DFT results

Calculations on Hf$_2$Zr$_2$C (space group P$\bar{3}$m1) with r²SCAN yield a cell volume per atom of 19.2 Å³ per atom. With SevenNet-l3i5 (machine-learned potential), we obtain for La$_2$SbO$_2$ (space group I4/mmm) a minimum optical phonon frequency ω$_{min}$ at the Γ point (imaginary modes negative) of 68.55 cm⁻¹. Calculations on Rb2Au6SiGe (space group R3m) with GGA-PBEsol yield a heat of formation of -0.19 eV atom⁻¹. Calculations on InAl$_2$NP$_2$ (space group P3m1) with DFT-LDA yield a calculated band gap of 0.00 eV. Calculations on Ga$_4$PAs$_2$Sb (space group Amm2) with PET-OMAD-S (machine-learned potential) (remark: without LO-TO splitting) yield a maximum zone-center phonon frequency (no LO-TO splitting) of 327 cm⁻¹. Calculations on ZnPt$_2$In (space group Pmm2) (-0.5% equibiaxial strain in (010)) with r²SCAN (remark: without LO-TO splitting) yield a maximum zone-center phonon frequency (no LO-TO splitting) of 191 cm⁻¹. Calculations on Cu$_2$AlGaSe$_2$Te$_2$ (space group C2) with r²SCAN+D4 yield a cell volume per atom of 24.2 Å³ per atom. Calculations on SrLaAl2Si2 (space group P-3m1) with r²SCAN (remark: doubtful) yield an ω$_p$ (basal plane) of 3.370 eV. Calculations on Ba$_2$HfZrSi$_2$O$_{10}$ (space group P$\bar{1}$) with GGA-PBEsol (remark: doubtful: the cell and its end members may not have kept one structure) yield a BaHfSiO$_5$–BaZrSiO$_5$ mixing energy (C2/c endmembers as reference) of -0.108 meV atom⁻¹. Calculations on HfSiO4 (space group I41/amd) (+1% biaxial strain in the (100) plane) with r²SCAN yield a cell volume per atom of 10.9 Å³ per atom. Experiment gives unstrained HfSiO4 (I41/amd) a volume of 10.73 Å³/atom (diffraction). With rev-vdW-DF2, we obtain for SrPt$_3$Al$_2$ (space group P6/mmm) a minimum optical phonon frequency ω$_{min}$ at the Γ point (imaginary modes negative) of 42.42 cm⁻¹. With r²SCAN+D3(BJ), we obtain for CuAlSe$_2$ (space group R3m) a ρ$_{calc}$ of 4.810 g/cm^3, an average distance from each atom to its closest neighbor of 2.354 angstrom, a unit-cell parameter a of 3.953 angstrom, a lattice constant c of 19.01 angstrom and a minimum distance from Cu to any other atom of 2.339 angstrom. In experiments on CuAlSe2 (chalcopyrite, I-42d), the density is 4.7 g/cm³.